Calculated properties

| compound | space group | case | functional | remark | result | measured |
|---|---|---|---|---|---|---|
| monoclinic MgPbGe₂N₄ | Cm | - | PBE | - | volume per atom 14.4 Å³ per atom | - |
| FeGa2Se4 | P-42m | - | PBEsol | not the ground state | calculated band gap 0.00 eV | - |
| orthorhombic K₂CuSb (potassium copper antimonide) | Cmcm | - | WC | - | harmonic mean of the directional hole effective masses 1.296 m0 | - |
| orthorhombic ordered W₀.₂₅Mo₀.₇₅Te₂ | Pmm2 | -2% equibiaxial strain in (010) | rVV10 | - | lattice parameter a 3.526 Å; unit-cell parameter b 14.39 Å; unit-cell edge length c 6.109 Å; volumetric mass density 7.991 g/cc; mean nearest-neighbour distance 2.753 Å; distance from molybdenum to the closest atom in its first coordination shell 2.752 Å | - |
| orthorhombic SiCO₄ | C222₁ | uniaxially strained by -2.4% along [001] | PBEsol | - | volume per atom 10.0 Å³ per atom | - |
| tetragonal ordered Ti₀.₅Zr₀.₅C | P4/mmm | - | PBEsol | - | volumetric mass density 5.931 g/cc; mean nearest-neighbour distance 2.245 Å; lattice parameter a 3.189 Å; unit-cell edge length c 4.490 Å; average Ti-site bond length (6 nearest neighbors) 2.252 Å | - |
| orthorhombic TiVSi₂ (titanium vanadium silicide) | Pmm2 | - | PBEsol | - | calculated band gap 0.00 eV | - |
| MnP-type NiSi | Pnma | -1% uniaxial strain along [001] | PBE | - | volume per atom 12.2 Å³ per atom | unstrained NiSi (Pnma): volume 12.10 Å³/atom (diffraction) |